crystal	symmetry	system	experiment	functional	remark	result
ordered Ni2Ge0.5Si0.5	P-6m2, no. 187	-	-	DFT (PBEsol)	-	lattice constant a 3.923 Å; lattice constant c 4.968 Å; density 8.415 g/cm³; mean distance to the nearest neighbour 2.324 Å
In2O	Pn-3m	-	-	revPBE+D3(BJ)	-	volume 22.0 Å³/atom
MgCdZn2O4	Amm2	-	-	DFT (PBEsol)	-	mean electron effective mass 0.17 m_e
Al2B2N3P	Pmm2	-	-	DFT (LDA)	-	computed band gap 1.48 eV
Ca6CoPdTi2O12	R32	-	-	DFT (PBE)	doubtful: a missing or small moment may come from starting with too little spin, or none	net magnetic moment 0.15 μB/atom
VMoN2	P-6m2, no. 187	-1% (0001) biaxial strain	-	DFT (r2SCAN)	-	density of states within about 0.2 eV of the Fermi level 0.509 states/eV per atom; energy relative to the unstrained cell 4.173 meV/atom; mean in-plane stress, positive in tension -7.061 GPa
SnZnS2	P4/mmm	-	-	DFT (LDA)	-	volume 19.3 Å³/atom
YCd2InO5	P63/mmc, no. 194	-	-	DFT (r2SCAN)	-	density 6.149 g/cm³; mean distance to the nearest neighbour 2.173 Å; lattice constant a 3.625 Å; lattice constant c 24.14 Å; mean distance from the Y site to its 6 nearest neighbours 2.325 Å
B2 TiRu	Pm-3m, no. 221	at 6 GPa	TiRu (Pm-3m) at ambient pressure: a = 3.06 Å	DFT (PBEsol)	-	lattice constant a 3.019 Å; density 8.986 g/cm³; mean distance to the nearest neighbour 2.615 Å; shortest distance from Ru to its first shell of neighbours 2.615 Å; longest distance from Ru to its first shell of neighbours 2.615 Å; change in volume -2.415 %
HgGeSe2	Pmn21, no. 31	-	-	DFT (PBEsol)	-	longest distance from Se to its first shell of neighbours 3.110 Å
LiAuBr2	R-3m, no. 166	-	-	SCAN	doubtful: it includes the strain energy of another functional's geometry	formation energy -0.78 eV/atom
ordered Ge0.625Si0.375	P3m1, no. 156	-	-	DFT (PBEsol)	-	volume 21.6 Å³/atom
antifluorite Li2Te	-	-	volume = 22.93 Å³/atom (diffraction)	PBE+D2	-	volume 22.3 Å³/atom
K6S2HCl	C2, no. 5	-	-	DFT (PBE)	-	computed smallest direct gap 2.171 eV
NiCoIrAl3	P4mm, no. 99	-	-	DFT (r2SCAN)	doubtful: it includes the strain energy of another functional's geometry	formation energy -0.77 eV/atom
Heusler LiPd2Ge	Fm-3m	-	-	DFT (r2SCAN)	-	density of states within about 0.2 eV of the Fermi level 0.420 states/eV per atom; mean Fermi velocity 7.649 10⁵ m/s
Pd5NiTe6	P-3m1, no. 164	-1.5% strain applied along the [0001] axis	-	WC	-	density of states within about 0.4 eV of the Fermi level 0.583 states/eV per atom
PdMn	Pm-3m, no. 221	lattice fixed to that of HgMn	unstrained PdMn (CuAuI type, P4/mmm): ordered moment = 4.4 μB (for Mn, 298 K, neutron diffraction)	SCAN	-	density of states within about 0.4 eV of the Fermi level 0.481 states/eV per atom; largest spin moment on one atom 4.205 μB
Al2GaP3	Cc	-	-	DFT (PBEsol)	-	formation energy -0.52 eV/atom
TiCu	R-3m	-	TiCu (P4/mmm): volume = 14.08 Å³/atom (diffraction)	DFT (PBE)	-	volume 14.5 Å³/atom
ordered In0.5Ga0.5N	P3m1, no. 156	-	-	SevenNet-0 (machine-learned potential)	without LO-TO splitting	highest zone-center phonon frequency 600 cm-1
TiTaNb4N6	P3m1, no. 156	applied [0001]–[1-100] shear of +4.5%	-	PET-OMat-S (machine-learned potential)	-	energy relative to the unstrained cell 12.54 meV/atom; shear stress 8.288 GPa
TiMo	Cmmm	+1% uniaxial strain along [010], other dimensions held	-	DFT (LDA)	-	lowest optical phonon at the zone centre (negative if imaginary) 181.8 cm⁻¹
ScGaAl2O6	R3, no. 146	+2.4% (10-10) biaxial strain	-	DFT (LDA)	-	energy relative to the unstrained cell 12.38 meV/atom; mean in-plane stress, positive in tension 8.938 GPa
Cd2Ta2O7	Fd-3m	+3% biaxial strain in the (001) plane	unstrained Cd2Ta2O7 (Fd-3m): volume = 12.71 Å³/atom (diffraction)	CHGNet 0.3.0 (machine-learned potential)	-	volume 13.6 Å³/atom
ordered MnSe0.5Te0.5	P-6m2, no. 187	-	-	rSCAN	-	largest spin moment on one atom 4.247 μB
MoSi	Cmmm, no. 65	-	-	rSCAN	-	density of states within about 0.2 eV of the Fermi level 0.650 states/eV per atom
AlN	Fm-3m	-	AlN (P63mc): shear modulus = 130 GPa, Young's modulus = 320 GPa (ceramic, hot isostatically pressed)	r2SCAN+SOC	-	shear modulus (Hill average) 243.3 GPa; Young's modulus (Hill average) 565.4 GPa; elastic constant C11 476.6 GPa; elastic constant C12 179.6 GPa; elastic constant C44 338.7 GPa
chalcopyrite CuGaSe2	-	+2% (001) biaxial strain	unstrained CuGaSe2 (chalcopyrite, I-42d): a = 5.6 Å (X-ray diffraction), density = 5.56 g/cm³	DFT (PBE)	-	lattice constant a 5.801 Å; lattice constant c 11.03 Å; density 5.212 g/cm³; mean distance to the nearest neighbour 2.463 Å; shortest distance from Ga to its first shell of neighbours 2.488 Å; longest distance from Ga to its first shell of neighbours 2.488 Å
SrPbSn2O6	P4/mmm	-	-	DFT (PBE)	-	lowest optical phonon at the zone centre (negative if imaginary) -97.76 cm⁻¹
MgAl3	Cmmm, no. 65	-	-	DFT (r2SCAN)	doubtful	mean Fermi velocity 10.58 10⁵ m/s
ZrSi2O6	C222, no. 21	+1.2% (001) biaxial strain	-	DFT (PBE)	-	volume 17.6 Å³/atom